Computed values

compound & symmetry & case & lab value & functional & formation energy [eV/atom] \\
\hline
LiNaH3 & Pm-3m & - & - & DFT-r2SCAN & 0.1 \\
CrBe2F6 & C2/m & - & - & r²SCAN+U & -3.2 \\
hexagonal Mg2Ni & P6222 & - & formation enthalpy -39.57 kJ/mol (calorimetry) & DFT-PBE & -0.2 \\
V3CrN4 & P-6m2 & NM calculation & - & DFT-PBE & -1.0 \\
BaK4S3 & P63/mmc & - & - & r²SCAN+rVV10 & -1.5 \\
LuK2RbBr6 & P21 & - & - & r²SCAN+rVV10 & -2.0 \\
Cs3Rb(O2)2 & C2 & - & - & DFT-r2SCAN & -1.1 \\
MnMg2BN3 & P4/mmm & - & - & DFT-r2SCAN & -0.8 \\
KSi2 & P63/mmc & - & - & DFT-r2SCAN & 0.0 \\
Sn2MgF6 & Fdd2 & - & - & DFT-PBE & -2.6 \\
SnRhNb & F-43m & - & - & r²SCAN+rVV10 & -0.6 \\
MoOsBa2O6 & Fm-3m & - & - & r²SCAN+U & -2.4 \\
SCl5PO & P-1 & - & - & r²SCAN+D4 & -0.9 \\
La4Mg2PdZn3 & Immm & - & - & DFT-r2SCAN & -0.4 \\
TaRbSe3 & P63mc & - & - & r²SCAN+rVV10 & -1.1 \\
SrLaTiMoO6 & I-4 & - & - & DFT-r2SCAN & -3.1 \\
BeB2S4 & I-4 & - & - & HSEsol & -0.7 \\
ZrNa2Cs2Te4 & C222 & - & - & r²SCAN+rVV10 & -1.2 \\
V2B3 & Cmcm & NM calculation & V2B3 (Cmcm): formation enthalpy -345.18 kJ/mol (298 K) & DFT-r2SCAN & -0.8 \\
Pb2Fe5O9 & C2/m & - & - & r²SCAN+U & -1.5 \\
Hf2SrO4F2 & Pbcn & - & - & r²SCAN+rVV10 & -3.9 \\
RuMnCaSi2 & P4/nmm & - & - & DFT-r2SCAN & -0.6 \\
Cs3Ni2As3O10 & P1 & - & - & r²SCAN+U & -1.7 \\
Mo2RbBr4Cl3 & C2 & - & - & r²SCAN+rVV10 & -1.2 \\